PBE predicts that NZP-type RbTi2(PO4)3 has a bulk modulus of 115 GPa. Experimentally, RbTi2(PO4)3 (R-3c) has a bulk modulus of 104 GPa (R-3c, single crystal, high-pressure single-crystal XRD). PET-OMAD, Reuss's bound at 300 K, on a structure that the potential relaxed and DFT didn't gives bertrandite (Be4Si2O7(OH)2) a bulk modulus of 60 GPa. In experiments on Be4Si2O7(OH)2 (Cmc21), the bulk modulus is 70 GPa (bertrandite, single crystal, isothermal, static compression). rev-vdW-DF2 gives diamond (C) a bulk modulus of 438 GPa. Experiment gives C (Fd-3m) a bulk modulus of 442 GPa (diamond, ultrasonic measurement). r²SCANh, Reuss's bound, as under hydrostatic pressure predicts that reedmergnerite (NaSi3BO8) has a bulk modulus of 71 GPa. When NaSi3BO8 (P-1) is measured, the bulk modulus is 69.8 GPa (triclinic feldspar, B ordered in T1o, single crystal, 300 K, high-pressure single-crystal X-ray diffraction). HSEsol gives skutterudite CoAs3 (space group Im-3) a bulk modulus of 137 GPa. Experimentally, it has a bulk modulus of 101 GPa (skutterudite). r²SCAN0 predicts that Bi12TiO20 (space group I23) has a bulk modulus of 65 GPa. PET-OMat, Reuss's bound at 300 K, on a structure that the potential relaxed and DFT didn't predicts that body-centered cubic Ta has a bulk modulus of 183 GPa. When it is measured, the bulk modulus is 190 GPa (adiabatic). AFQMC, under hydrostatic pressure predicts that bromargyrite (AgBr) (on the r2SCAN structure) (remark: in a supercell of 8 atoms, carried to the infinite crystal by the RPA) has a bulk modulus of 49 GPa. As measured, it has a bulk modulus of 40.5 GPa (rock salt, single crystal, 300 K, adiabatic, from single-crystal elastic constants, ultrasonic pulse). PBE0 predicts that hcp Sc has a bulk modulus of 61 GPa. In the lab, it shows a bulk modulus of 56.6 GPa (hexagonal). vdW-DF3-opt2 gives alpha-BeH2 (space group Ibam, #72) a bulk modulus of 27 GPa. AFQMC, under hydrostatic pressure gives wurtzite BeO (space group P63mc) (on the r2SCAN structure) (remark: in a supercell of 12 atoms, carried to the infinite crystal by the RPA) a bulk modulus of 225 GPa. In experiments on BeO (P63mc), the bulk modulus is 249 GPa (wurtzite (B4), 300 K, ultrasonic). rVV10 predicts that zincblende ZnTe has a bulk modulus of 44 GPa. As measured, it has a bulk modulus of 51 GPa. optB88-vdW, Reuss's bound, as under hydrostatic pressure gives rhodochrosite (MnCO3) a bulk modulus of 102 GPa. In the lab, it shows a bulk modulus of 114 GPa (rhodochrosite). RPBE gives cubic BaTiO3 a bulk modulus of 149 GPa. As measured, it has a bulk modulus of 200 GPa (cubic perovskite). HSE06 predicts that Be2C (space group Fm-3m) has a bulk modulus of 213 GPa. LAK predicts that rutile MgF2 (space group P4_2/mnm, #136) has a bulk modulus of 111 GPa. When it is measured, the bulk modulus is 97.1 GPa (rutile, single crystal, 298 K, isothermal, pressure derivative fixed at 5.1, high-pressure X-ray diffraction). optB88-vdW predicts that InNbO4 (space group P2/c) has a bulk modulus of 167 GPa. Measurements on InNbO4 (P2/c) find a bulk modulus of 179 GPa (wolframite). HSE06 predicts that strontianite (SrCO3) (space group Pnma) has a bulk modulus of 61 GPa. As measured, SrCO3 (Pnma) has a bulk modulus of 58 GPa (strontianite, isothermal, pressure derivative assumed 4, DAC compression). SCAN predicts that WB4 (space group P63/mmc) has a bulk modulus of 310 GPa. Experimentally, WB4 (hexagonal hP10, P63/mmc) has a bulk modulus of 262.5 GPa (single crystal, 295 K, single-crystal X-ray diffraction under pressure to 54 GPa). revPBE gives V6O13 (space group C2/m) a bulk modulus of 129 GPa. optB86b-vdW gives cubic perovskite RbCaF3 a bulk modulus of 53 GPa. Measurements on it find a bulk modulus of 50.33 GPa (cubic perovskite, 298 K, adiabatic, from single-crystal elastic constants, ultrasonic pulse). revPBE+D3 gives rocksalt ZrN a bulk modulus of 267 GPa. In experiments on it, the bulk modulus is 248 GPa. rev-vdW-DF2 gives CsCl-type LaAg (space group Pm-3m, #221) a bulk modulus of 56 GPa. In the lab, it shows a bulk modulus of 48.9 GPa (270 K, from measured elastic constants). BEEF-vdW, under hydrostatic pressure gives 2H-SnS2 (space group P-3m1) a bulk modulus of 15 GPa. Measurements on it find a bulk modulus of 29 GPa (berndtite, single crystal, linear P-V fit to 5 GPa, static compression).